DFT results

SevenNet-l3i5 (machine-learned potential) run on GdAgOSe [No. 129] finished: elastic stiffness coefficient c44 = 18.33 GPa, Hill-averaged Poisson ratio = 0.328, longitudinal sound speed in the polycrystalline material = 3.661 km s⁻¹, transverse acoustic velocity vT in polycrystalline form = 1.853 km s⁻¹, θD from elastic constants = 232.0 K
HSE06+D3(BJ) run on TiWS2Se2 [No. 164], -0.5% biaxial strain in the (0001) plane finished: atomic volume = 18.3 Å^3/atom
DFT (PBEsol) run on molybdenum rhenium gallium carbide MoReGaC [No. 164] finished: atomic volume = 12.7 Å^3/atom
DFT (PBEsol) run on hafnium cadmium carbide Hf4CdC3 [No. 194], on the lattice of Ti4CdC3 finished: DOS within ~0.4 eV of EF = 0.267 states/eV per atom
LMBJ run on C6HCl2N3O6 [No. 5], at 1.5 GPa finished: electron band mass = 2.76 mₑ
r²SCAN+rVV10 run on GeAs2Te4 [No. 166], R-3m order with 40% unlike pairs finished: atomic volume = 27.7 Å^3/atom
optB88-vdW run on Nb-W compound NbW [No. 38] finished: DOS within ~0.2 eV of EF = 0.613 states/eV per atom
PET-OMat-S (machine-learned potential) run on scandium indium telluride Sc4In3Te [No. 65] finished: heat of formation = -0.40 eV per atom
HSE06+D3 run on Kr [P63/mmc], at 1 GPa finished: electron band mass = 0.44 mₑ; vs lab value: Kr (solid, Fm-3m) at ambient pressure: electron mass 0.5 m_e (from Wannier series of methyl iodide impurity, impurity absorption spectra)
vdW-DF2 run on Fe-Pd-Ni compound Fe5PdNi6 [No. 65] finished: DOS within ~0.4 eV of EF = 0.961 states/eV per atom, DOS spin polarization near EF = -33.42 %, largest on-site spin moment = 2.619 μ_B
HSE06+D3 run on ScBi3Sb2Te9 [No. 156], +1% uniaxial strain along [11-20], other dimensions held finished: computed Eg (direct) = 0.637 eV, total energy per atom referenced to zero strain = 0.701 meV/atom, uniaxial stress (tension positive) = 0.688 GPa
DFT (r2SCAN) run on Sr-Tl compound Sr3Tl [No. 123] finished: elastic stiffness coefficient c33 = 24.82 GPa, elastic stiffness coefficient c44 = 13.10 GPa, longitudinal sound speed in the polycrystalline material = 2.787 km s⁻¹
SevenNet-l3i5 (machine-learned potential) run on Au [I4/mmm] finished: elastic stiffness coefficient c11 = 111.5 GPa, elastic stiffness coefficient c12 = 120.3 GPa, elastic stiffness coefficient c13 = 121.7 GPa, elastic stiffness coefficient c33 = 217.9 GPa, elastic stiffness coefficient c44 = 22.10 GPa
GFN1-xTB (tight binding) run on B4NP2As [No. 6] finished: polycrystalline shear modulus in the Voigt-Reuss-Hill approximation = 104.5 GPa, Hill Young's modulus EH = 264.2 GPa, Hill-averaged Poisson ratio = 0.264, estimated Vickers hardness (empirical correlation) = 15.78 GPa, longitudinal sound speed in the polycrystalline material = 9.287 km s⁻¹, transverse acoustic velocity vT in polycrystalline form = 5.256 km s⁻¹
DFT (PBEsol) run on polydymite (trinickel tetrasulfide), at 12 GPa finished: atomic volume = 13.4 Å^3/atom; vs lab value: Ni3S4 (Fd-3m) at ambient pressure: volume 15.10 Å³/atom (diffraction)
hybrid DFT (HSE06) run on rubidium niobium oxide Rb3NbO8 [No. 121] finished: computed Eg (direct) = 4.795 eV, polycrystalline shear modulus in the Voigt-Reuss-Hill approximation = 13.22 GPa, Hill Young's modulus EH = 34.42 GPa, elastic stiffness coefficient c11 = 68.49 GPa, elastic stiffness coefficient c12 = 20.30 GPa, elastic stiffness coefficient c13 = 15.39 GPa
DFT (PBEsol) run on strontium iridium boride SrIr2B2 [No. 70] finished: heat of formation = -0.61 eV per atom
DFT (r2SCAN) run on Cr-Pt-Pd-Ni compound Cr4PtPdNi2 [No. 65], at 10 GPa finished: DOS within ~0.2 eV of EF = 1.032 states/eV per atom, polycrystalline shear modulus in the Voigt-Reuss-Hill approximation = 123.0 GPa, Hill Young's modulus EH = 323.4 GPa, Hill-averaged Poisson ratio = 0.315, longitudinal sound speed in the polycrystalline material = 6.390 km s⁻¹, transverse acoustic velocity vT in polycrystalline form = 3.322 km s⁻¹
DFT-LDA run on Hf3Zr3PdSb2 [P-62m] (remark: doubtful: it includes the strain energy of another functional's geometry) finished: heat of formation = -0.63 eV per atom
DFT (r2SCAN) run on Sr5Bi2OSe [P4/mmm] finished: atomic volume = 32.2 Å^3/atom
r²SCAN+rVV10 run on C6H18Cr2N12 [R-3] finished: lowest zone-center optical phonon frequency (negative if imaginary) = 70.29 cm-1
DFT (PBEsol) run on tungsten trioxide [No. 113] finished: atomic volume = 14.0 Å^3/atom; vs lab value: WO3 (P21/c): volume 13.24 Å³/atom (diffraction)
hybrid DFT (HSE06) run on lanthanum osmium gallium carbide LaOs2Ga2C [No. 123] finished: bulk modulus B0 = 178 GPa
MACE-MPA-0 (machine-learned potential) run on Ti5Ge3O [P63/mcm] finished: polycrystalline shear modulus in the Voigt-Reuss-Hill approximation = 82.07 GPa, Hill Young's modulus EH = 211.6 GPa, elastic stiffness coefficient c11 = 291.8 GPa, elastic stiffness coefficient c12 = 133.1 GPa, elastic stiffness coefficient c13 = 102.5 GPa, elastic stiffness coefficient c33 = 252.8 GPa